formula & space group & method & volume per atom [Å3/atom] & experimental value \\
\hline
YAlF6 & P4/mmm & SevenNet-l3i5 (machine-learned potential) & 16.6 & - \\
cubic Mn3 W1 & Fm-3m & SevenNet-0 (machine-learned potential) & 12.4 & - \\
tetragonal CdCl2 (cadmium chloride) & P-4m2 & SevenNet-l3i5+D3(BJ) (machine-learned potential) & 28.4 & CdCl2 (R-3m): volume 24.94 Å³/atom (diffraction) \\
tetragonal Fe1 Mn1 Ni1 & I4mm & MEAM (force field) & 11.8 & - \\
tetragonal Ge1 Sc2 Te4 & I-4m2 & MACE-MPA-0 (machine-learned potential) & 29.6 & - \\
rhombohedral Ga1 In1 O3 & R3c & PBEsol & 11.1 & Ga1 In1 O3 (P63/mmc): volume 11.42 Å³/atom (diffraction) \\
PdAl & P213 & SevenNet-l3i5 (machine-learned potential) & 14.8 & - \\
TiMoN2 & P-6 & PBEsol & 10.3 & - \\
monoclinic Ge3 Sn1 Te4 & Cm & PBEsol & 27.2 & - \\
monoclinic Mg3 S1 Te2 & C2/m & PBEsol & 22.9 & - \\
orthorhombic As1 Br1 Ga2 & Pmn21 & PBEsol & 27.9 & - \\
fcc platinum & - & LDA & 14.7 & volume 15.09 Å³/atom (diffraction) \\
cubic InN (indium nitride) & F-43m & r2SCAN & 15.7 & InN (P63mc): volume 15.39 Å³/atom (diffraction) \\
C11b tungsten disilicide & - & SevenNet-l3i5 (machine-learned potential) & 13.7 & volume 13.48 Å³/atom (diffraction) \\
rhombohedral Ga1 Lu3 O6 & R-3 & PBEsol & 12.7 & - \\
alpha-quartz SiO2 & P3121 & MACE-MPA-0 (machine-learned potential) & 13.4 & volume 12.58 Å³/atom (diffraction) \\